First-principles data

r2SCAN predicts that the v_{Sb}[0] defect (site 2 of 2) in AsB4PSb2 in R3m (32 atoms/cell) (remark: doubtful) has a highest spin magnetic moment among all atomic sites of 0.377 μ_B.
SCAN+rVV10 gives AsTeU in P4/nmm a highest spin magnetic moment among all atomic sites of 2.426 μ_B. As measured, AsTeU (UGeTe type, I4/mmm) has an ordered moment of 1.6 μB (for U).
PBEsol predicts that the v_{Cu}[0] defect in Br4CsCu2Li in I222 (32 atoms/cell) has a highest spin magnetic moment among all atomic sites of 0.345 μ_B.
r2SCAN predicts that a (100)-oriented surface of AsGdOZn in P4/nmm (t_film = 5.9 Å) has a highest spin magnetic moment among all atomic sites of 6.919 μ_B.
PBEsol gives the Co_{Cu} defect in CuO2Sr in Cmcm (substitution level 1/8) a highest spin magnetic moment among all atomic sites of 1.323 μ_B.
PBEsol gives Cr substituting for Fe in FeNi6Ag in P4/mmm (1 in 4) a highest spin magnetic moment among all atomic sites of 2.831 μ_B.
HSE06 predicts that the Nb_{Al} defect (site 2 of 2) in Al2CaO4 in P2_1/m (substitution level 1/8) (remark: doubtful: differences from other cells or methods may come from unequal k-meshes, smearings or other settings) has a highest spin magnetic moment among all atomic sites of 1.000 μ_B.
PBEsol+SOC gives HCrO2 in Cc a highest spin magnetic moment among all atomic sites of 2.702 μ_B and a magnitude of the largest atomic orbital magnetic moment of 0.031 μ_B.
PBEsol+U predicts that Ni3V2O8 in Cmce has a highest spin magnetic moment among all atomic sites of 1.775 μ_B. Experiment gives it an ordered moment of 2.4 μB (single crystal, for Ni, 0.1 K, single-crystal neutron diffraction).
LDA predicts that a neutral Ga vacancy (site 6 of 7) in Ga7P4As3 in Cm (42-atom cell) has a highest spin magnetic moment among all atomic sites of 0.099 μ_B.
r2SCAN predicts that BiCrO3 in Pnma (remark: not the ground state) has a highest spin magnetic moment among all atomic sites of 2.567 μ_B. Experiment gives BiCrO3 (monoclinic distorted perovskite, C2/c) an ordered moment of 2.55 μB (powder, for Cr, neutron diffraction).
PBEsol gives CoHgZr in P-62m (remark: doubtful) a highest spin magnetic moment among all atomic sites of 0.377 μ_B.